Simulation summary

formula & symmetry & system & experimental value & method & remark & result \\
\hline
In2Ga4Se3S3 & - & sheet & - & RPBE & doubtful & ionization energy 5.88 eV \\
alpha-TiBr$_3$ & - & atomically thin sheet, 2 layers & - & PBE+D3(BJ) & - & density of states within about 0.2 eV of the Fermi level 0.733 states/eV per atom; spin polarisation near the Fermi level 99.99 %; largest spin moment on one atom 0.811 μB \\
K$_2$RbAu$_3$Sb$_2$ & R3m, No. 160 & - & - & GGA-PBE & - & hole mass (harmonic mean over directions) 0.444 m_e \\
NbWCN & P3m1 & (11-20) surface, 4.4 Å film & - & r²SCAN & - & surface energy 3.49 J/m2 \\
RuSeTe & Pmn21 & (100) surface, 7.9 Å film & - & HSE & doubtful: the step to a band edge, which was taken from another method's bands, may not hold here & ionization energy 5.30 eV \\
rock-salt MgSe & Fm-3m, No. 225 & - & formation enthalpy -293 kJ/mol (powder, tabulated experimental enthalpy) & r²SCAN & - & formation energy -1.46 eV/atom \\
MgIn$_2$Se$_4$ & R-3m, No. 166 & atomically thin sheet, 2 layers & - & MACE-MPA-0+D3(BJ) (machine-learned potential) & - & cleavage energy 0.28 J/m2 \\
Nb$_2$O$_5$ & Pmmn, No. 59 & (010) slab, 19.3 Å film & Nb2O5 (phase not stated): ionisation energy 7.79 eV & PBE0@PBE & - & ionization energy 7.40 eV \\
Cd2SeS & P-4m2 & - & - & GGA-PBE & - & volume 27.9 Å³/atom \\
CdCl2-type CoCl$_2$ & R-3m, No. 166 & atomically thin sheet, 2 layers & - & rev-vdW-DF2 & - & electron affinity 6.27 eV \\
TiS & P-6m2, No. 187 & (11-20) slab, 4.9 Å film & - & r²SCAN+rVV10 & - & density of states within about 0.2 eV of the Fermi level 0.916 states/eV per atom \\
AlB2-type LuB$_2$ & - & - & - & TPSS & - & density of states within about 0.4 eV of the Fermi level 0.282 states/eV per atom \\